Calculated properties

PW91 gives low quartz (SiO2) (+2.4% biaxial strain parallel to (0001)) a V/N of 13.3 Å³ per atom. Experiment gives unstrained SiO2 (P3221) a volume of 13.03 Å³/atom (diffraction). PBE gives K4OI2 (space group I4/mmm, No. 139) (-2% biaxial strain parallel to (100)) a lattice parameter c of 17.38 Å, a volumetric mass density of 2.864 g cm⁻³, a mean NN distance of 2.881 Å, a shortest I nearest-neighbour distance of 3.554 Å, a distance from I to its farthest first-shell neighbor of 3.772 Å and a relative change in the (100) interplanar spacing of 1.020 %.